Calculations on ZrMo3S6Te2 (P3m1) with rVV10 yield a cell volume per atom of 21 Å³ per atom.
Calculations on Zr2AuZn (P4/mmm) with r²SCAN yield a cell volume per atom of 19 Å³ per atom.
Experimentally, BaS2 (C2/c) has a volume of 29.04 Å³/atom (diffraction). With DFT-LDA, we obtain for barium disulfide (I4/mcm) a cell volume per atom of 26 Å³ per atom.
Calculations on V5Fe (Cmmm) with GGA-PBEsol yield a cell volume per atom of 12 Å³ per atom.
With r²SCAN, we obtain for TiAg2In (P2/m) a cell volume per atom of 18 Å³ per atom.
With SevenNet-l3i5 (machine-learned potential), we obtain for TaCuRhZn (I-4m2) a cell volume per atom of 14 Å³ per atom.
With r²SCAN, we obtain for SnPb2SSe2 (P-3m1) a cell volume per atom of 28 Å³ per atom.
Calculations on TiAsH (F-43m) with TM yield a cell volume per atom of 15 Å³ per atom.
With r²SCAN, we obtain for Cd2C (Fm-3m) a cell volume per atom of 16 Å³ per atom.
With r2SCAN-L, we obtain for Y6C2NO3 (C2/m) (6 GPa) a cell volume per atom of 14 Å³ per atom.
With PET-MAD-S 1.6 (machine-learned potential), we obtain for TaAu5 (P-62m) a cell volume per atom of 17 Å³ per atom.
As measured, SrZn2 (Imma) has a volume of 24.28 Å³/atom (diffraction). Calculations on SrZn2 (Cmmm) with DFT-LDA (remark: doubtful: the cell's symmetry or starting geometry may have kept it from a lower structure) yield a cell volume per atom of 23 Å³ per atom.
With r²SCAN, we obtain for ZrPtO4 (I41md) a cell volume per atom of 12 Å³ per atom.
With HSE, we obtain for TiZr2Zn3 (P4/mmm) a cell volume per atom of 17 Å³ per atom.
Calculations on Hf2NbAlC4 (Pmmm) with GGA-PBEsol yield a cell volume per atom of 11 Å³ per atom.
Calculations on MgHf3N4 (Pm-3m) with BEEF-vdW yield a cell volume per atom of 11 Å³ per atom.